[DFT (LDA)] RbIO₃ [R3m, #160]: cell volume per atom = 17 Å³/atom [experiment: RbIO3 (Pm-3m): volume 18.47 Å³/atom (diffraction)]
[AM05] B20 NiSi [P213], -2.4% uniaxial strain along [111]: cell volume per atom = 11 Å³/atom [experiment: unstrained NiSi (Pnma): volume 12.10 Å³/atom (diffraction)]
[DFT (r2SCAN)] WAlO₄ [Cmmm, #65], ε_[001] = -4.5%, uniaxial: cell volume per atom = 10 Å³/atom [experiment: unstrained WAlO4 (C2/m): volume 9.78 Å³/atom (diffraction)]
[r2SCAN+rVV10] NaRhF₆ [R3̄, #148]: cell volume per atom = 13 Å³/atom
[hybrid DFT (HSE06)] Ti₂As [P4/nmm, #129]: cell volume per atom = 16 Å³/atom
[DFT (r2SCAN)] Cu3AsTe4 [P-43m], at 0.5 GPa: cell volume per atom = 26 Å³/atom
[DFT (r2SCAN)] Heusler HfPd2Sn [Fm-3m], -1.6% biaxial strain in the (001) plane: cell volume per atom = 18 Å³/atom
[r2SCAN+SOC] BaRhAu₂ [R3̄m, #166]: cell volume per atom = 25 Å³/atom